r²SCAN gives barium acetylide [C2/m, #12] a formation energy of -0.2 eV/atom. Experiment gives BaC2 (I4/mmm) a formation enthalpy of -0.256 eV/atom (298 K). HSE06 predicts that MgAlGaSe₄ [P2, #3] (periodic 2/2 multilayer) has a volume of 25 Å³/atom. HSE06 gives Be8CoIrAl2 [P-4m2] (1 + 1 superlattice) an onset of strong absorption (10 per μm) of 1.422 eV, a reflectance at 589 nm of 45.25 %, a refractive index at 589 nm of 4.760, an extinction coefficient at 589 nm of 1.264, a refractive index at 193 nm of 2.320 and an extinction coefficient at 193 nm of 2.529. PBEsol predicts that L12 CrPt3 [Pm-3m] has a lattice constant a of 3.860 Å, a density of 18.40 g/cm³, a mean distance to the nearest neighbour of 2.729 Å and a mean distance from Cr to its 12 nearest neighbours of 2.729 Å. In experiments on it, a = 3.874 Å (quoted Cr-Cr distance along the cube edge). r²SCAN gives Cr₂Ru₅Rh₅ [Pmma, #51] (periodic 2/2 multilayer) a volume of 13 Å³/atom. MS-B86bl gives TaRhCoCd [I-4m2] a density of states within about 0.4 eV of the Fermi level of 0.443 states/eV per atom. LDA gives B₂AsP [P4̄m2, #115] (periodic 3/3 multilayer) an onset of strong absorption (10 per μm) of 3.389 eV, a reflectance at 589 nm of 29.43 %, a refractive index at 589 nm of 3.371, an extinction coefficient at 589 nm of 0.006, a refractive index at 193 nm of 2.382 and an extinction coefficient at 193 nm of 3.666. r²SCAN gives FeRuAlP [Pmm2, #25] (periodic 2/2 multilayer) (remark: doubtful) a density of states within about 0.4 eV of the Fermi level of 0.487 states/eV per atom, a spin polarisation near the Fermi level of -19.88 % and a largest spin moment on one atom of 2.553 μB. TM predicts that La2Rh4Si4ON [P4/mmm] (1 + 1 superlattice) has a theoretical band gap of 0.0 eV. MS0 gives FeNi₄ [I4/m, #87] a density of states within about 0.4 eV of the Fermi level of 0.756 states/eV per atom, a spin polarisation near the Fermi level of -60.45 % and a largest spin moment on one atom of 3.049 μB. LDA predicts that a sheet of SrH₂S₂ (bilayer, 180° twist, H on top of H) has an electron affinity of 1.9 eV. MS2 gives HfTiGe [P4/mbm, #127] (periodic 1/1 multilayer) (remark: doubtful: it includes the strain energy of another functional's geometry) a formation energy of -0.7 eV/atom.